With PET-MAD (a learned potential that was trained on r2SCAN), at its own relaxed structure and not DFT's, we obtain for hexagonal MgB$_2$ a formation energy of -0.2 eV per atom. When MgB2 (P6/mmm) is measured, the formation enthalpy is -51.5 kJ/mol (calorimetry). With HISS, we obtain for AgIO$_3$ in Pca2$_1$ (lattice parameters and atomic positions from r2SCAN+rVV10) a calculated least direct gap of 4.66 eV. When it is measured, the band gap is 3.4 eV (approximate value). Calculations on InO$_3$H$_3$ in R-3 with HSE06 yield a volume of 9 Å³ per atom. Calculations on CdBiO$_2$Cl in P2$_1$/m (lattice parameters and atomic positions from r2SCAN+rVV10) with QSGW yield a calculated band gap of 5.6 eV. With vdW-DF2, we obtain for Ga$_5$Ba$_4$LiSe$_{12}$ in P-42$_1$c a formation energy of -1.3 eV per atom. With revTPSS, we obtain for B4 ZnO a bulk modulus of 140 GPa. When ZnO (P63mc) is measured, the bulk modulus is 143 GPa (wurtzite). Calculations on RbAuI3 in C2/m with r2SCANh yield a lattice constant a of 13.405 Å, a lattice constant b of 7.949 Å, a lattice constant c of 9.000 Å and a cell angle β of 117.52 degrees. When it is measured, a = 13.447, b = 7.873, c = 8.767 Å (single crystal, 200 K, single-crystal X-ray diffraction, on the paper's own axes). With MS2, we obtain for rhombohedral Sb$_2$Te$_3$ in R-3m a volume of 33 Å³ per atom. Experiment gives it a volume of 31.24 Å³/atom (diffraction).